[r2SCAN] Mo2Si8TiW in P4/mmm: lattice constant a = 3.196 Å, lattice constant c = 15.87 Å, density = 6.638 g/cm³, mean distance to the nearest neighbour = 2.607 Å
[HSE06] Cs2ZrSe3 in Cmcm: lattice constant a = 13.37 Å, lattice constant b = 9.565 Å, lattice constant c = 7.177 Å, density = 4.299 g/cm³, mean distance to the nearest neighbour = 2.934 Å
[HSE06] MgCd4O5 in I4/m: lattice constant a = 7.315 Å, lattice constant c = 4.620 Å, density = 7.443 g/cm³, mean distance to the nearest neighbour = 2.224 Å, shortest distance from O to its first shell of neighbours = 2.154 Å, longest distance from O to its first shell of neighbours = 2.467 Å
[PBEsol] KLiMgS2 in I-4m2: lattice constant a = 4.064 Å, lattice constant c = 13.18 Å, density = 2.052 g/cm³, mean distance to the nearest neighbour = 2.647 Å
[PBEsol] O5Ru2 in C2/m: lattice constant a = 9.475 Å, lattice constant b = 3.832 Å, lattice constant c = 5.977 Å, density = 5.327 g/cm³, mean distance to the nearest neighbour = 1.878 Å, β of the conventional cell = 125.9 °
[r2SCAN] GaIn2Zr in I4/mmm, at 0.5 GPa: lattice constant a = 4.100 Å, lattice constant c = 9.766 Å, density = 7.903 g/cm³, mean distance to the nearest neighbour = 2.899 Å, shortest distance from Ga to its first shell of neighbours = 2.899 Å, longest distance from Ga to its first shell of neighbours = 3.188 Å
[r2SCAN] CuS2 in Pnnm: lattice constant a = 4.708 Å, lattice constant b = 5.817 Å, lattice constant c = 3.585 Å, density = 4.318 g/cm³, mean distance to the nearest neighbour = 2.163 Å [lab value: CuS2 (pyrite type, Pa-3): density = 4.24 g/cm³]
[HSE06+D3] HS2Ta in R3m: lattice constant a = 3.305 Å, lattice constant c = 19.17 Å, density = 6.759 g/cm³, mean distance to the nearest neighbour = 2.204 Å
[r2SCAN] In4K in I4/mmm: lattice constant a = 4.848 Å, lattice constant c = 12.74 Å, density = 5.527 g/cm³, mean distance to the nearest neighbour = 3.084 Å
[HSE06] CuSe2Y in R-3m: lattice constant a = 4.246 Å, lattice constant c = 22.50 Å, density = 4.401 g/cm³, mean distance to the nearest neighbour = 2.414 Å [lab value: CuSe2Y (trigonal, P-3): density = 5.57 g/cm³ (X-ray)]
[r2SCAN] cubic Cl2Sr: lattice constant a = 6.994 Å, density = 3.078 g/cm³, mean distance to the nearest neighbour = 3.028 Å, mean distance from Cl to its 4 nearest neighbours = 3.028 Å [lab value: a = 6.971 Å (diffraction), density = 3.052 g/cm³ (fluorite, 300 K, X-ray density)]
[r2SCAN] KAgF6 in R-3m, at 4.5 GPa: lattice constant a = 7.261 Å, lattice constant c = 6.864 Å, density = 4.148 g/cm³, mean distance to the nearest neighbour = 1.983 Å, shortest distance from Ag to its first shell of neighbours = 1.882 Å, longest distance from Ag to its first shell of neighbours = 1.882 Å